Calculated properties

[r2SCAN+rVV10] Sc5S7 in C2/m: G = 49 GPa, modulus of elasticity in tension = 126 GPa
[HSE06 hybrid DFT] LiNd6O4(BO3)3F2 in C2/c (remark: 4f levels left out): calculated min. direct gap = 6.04 eV, bandgap calculated with spin–orbit coupling (SOC) = 5.97 eV
[r2SCAN meta-GGA] filled β-Mn-type Mo3Pt2N: second-highest principal plasma energy divided by the highest = 1, solar absorptance of a flat surface = 34 %, visible light transmittance of a film 200 nm thick = 0.00 %, −ε1/ε2 at 555 nm = 0.07, reflectivity at 555 nm = 65 %, polarization contrast in reflectance at 555 nm = 0 points
[r2SCAN meta-GGA] Y2MgSn2 in P4/mbm, tetragonal: G = 46 GPa, modulus of elasticity in tension = 112 GPa
[r2SCAN meta-GGA] InZr2Te4 in P2/m, monoclinic, (001) facet: vacuum work function = 3.88 eV
[HISS] MgHg2Se3 in Imm2: HISS-predicted energy gap = 1.31 eV, calculated Eg^dir − Eg (HISS) = 0.00 eV
[r2SCAN+rVV10] TlHClF in Ima2, orthorhombic, (110) facet: γ_surf = 0.23 J/m2
[r2SCAN meta-GGA] Li3Pd4Cu2 in P-3m1, trigonal: density ρ = 8.00 g cm⁻³, energy relative to competing phases = 37 meV/atom, E_coh = 3.50 eV atom⁻¹, density of states at the Fermi level = 0.31 per eV per atom
[HSE06 hybrid DFT] GdTaO4 in P2/c (remark: the magnetic order is undecided): largest atom-resolved magnetic moment = 6.88 μB, spontaneous magnetization = 0.00 T, energetic preference for ferromagnetism over the lowest-lying alternative ordering = -1 meV per magnetic atom [observed: GdTaO4 (C2/c): saturation moment per atom 1.147 μB (powder, saturating magnetisation at 2 K and 9 T)]
[r2SCAN meta-GGA] Ca2Ni4In3 in Cmce, orthorhombic: B0 = 84 GPa
[r2SCAN+rVV10] Sm3WO6(BO3) in P6_3, hexagonal: density ρ = 7.59 g cm⁻³, energy relative to competing phases = -17 meV/atom
[r2SCAN meta-GGA] α-strontium pyrovanadate: G = 25 GPa, modulus of elasticity in tension = 67 GPa
[r2SCAN meta-GGA] Mg2CdO3 in P-3m1, trigonal: lattice contribution to the thermal conductivity along a at 300 K (Boltzmann transport, r2SCAN functional) = 11.67 W m-1 K-1, κ_lat,b (300 K, BTE, r2SCAN) = 11.67 W m-1 K-1, κph ∥ c (300 K, BTE, r2SCAN) = 8.01 W m-1 K-1, r2SCAN BTE mean free path Λ50 at 50% thermal conductivity accumulation at 300 K = 14.9 nm, isotropic average of the lattice thermal conductivity tensor at 300 K without isotopic disorder (phonon Boltzmann equation, r2SCAN meta-GGA) = 10.80 W m-1 K-1, r2SCAN BTE 4ph share of heat-carrying phonon scattering at T = 300 K = 7.1 %
[r2SCAN meta-GGA] Y5Ru2 in C2/c, monoclinic: formation enthalpy = -0.32 eV atom⁻¹ [observed: formation enthalpy -191 kJ/mol (give or take 0.032, by direct-synthesis calorimetry)]
[r2SCAN meta-GGA] HfTi2C in C2/m, monoclinic: volume per atom = 15.8 Å3/atom
[r2SCAN meta-GGA] Zn4Ge2O7(O3) in Imm2, orthorhombic: magnetic moment per atom = 0.00 μ_B/atom
[r2SCAN+U+rVV10] HfVCl6 in P-31c, trigonal: G = 11 GPa, modulus of elasticity in tension = 28 GPa
[r2SCAN meta-GGA] ZnBe2Te3 in Imm2, orthorhombic: volume per atom = 24.5 Å3/atom
[r2SCAN meta-GGA] Fe7Al12 in P-1: formation enthalpy = -0.23 eV atom⁻¹
[r2SCAN meta-GGA] ScNb2C3 in Pnma, orthorhombic: width of the energy window where the principal components of Re ε differ in sign = 0.00 eV, metric chroma (C*) = 2, CIELAB lightness = 70, CIE a* = -1, CIELAB yellow-blue coordinate b* = -2, minimum plasma energy over polarizations = 3.54 eV
[HSE06 hybrid DFT] PrAsO4 in I41/a (remark: 4f levels left out): calculated VBM–CBM gap = 6.22 eV
[r2SCAN meta-GGA] Mn5As4 in Cmc2_1, orthorhombic, (001) facet: γ_surf = 0.80 J/m2
[r2SCAN+rVV10] Rb2CuSb in Cmcm, orthorhombic: G = 7 GPa, modulus of elasticity in tension = 19 GPa
[linear response in LDA] Sc3Co2Ge3 in Cmcm, orthorhombic: largest Stoner product = 0.85
[r2SCAN meta-GGA] Al4SiC4 in Pnma, temperature: 300: κph ∥ c (300 K, BTE, r2SCAN) = 16.55 W m-1 K-1
[an independent-particle absorption spectrum (r2SCAN+rVV10, shifted to HSE06's gap)] GeSiS4 in I-4, tetragonal: calculated absorption onset relative to the band gap = 0.44 eV, Δn at 589 nm = 0.057, real refractive index (589 nm) = 2.44
[HSE06 hybrid DFT] Mg2SbN3 in C2/m, temperature: 300, grain: 50: κL along c at 300 K (HSE06, phonon BTE) = 13.45 W m-1 K-1, HSE06 lattice thermal conductivity for 50 nm grains normalized to the bulk value at 300 K = 40.5 %
[r2SCAN+rVV10] Fe12As5 in R32, rhombohedral: volume per atom = 12.8 Å3/atom [observed: Fe12As5 (R3): volume 12.74 Å³/atom (diffraction)]
[r2SCAN+U] BiCrO3 in Pnma: calculated min. direct gap = 2.71 eV, bandgap calculated with spin–orbit coupling (SOC) = 1.95 eV [observed: BiCrO3 (C2/c): band gap 2.7 eV (approximate value)]
[DFT (PBEsol)] La3Au2N in Cmcm: volume per atom = 25.1 Å3/atom
[the Bethe-Salpeter equation (on r2SCAN's bands, from G0W0's gap)] Na3NdBr6 in R3, rhombohedral (remark: 4f levels left out): calculated excitation energy of the lowest bright exciton (using the G0W0 quasiparticle gap) = 5.91 eV
[HSE06 hybrid DFT] magnesium thiogallate in C2/c, monoclinic: calculated VBM–CBM gap = 3.22 eV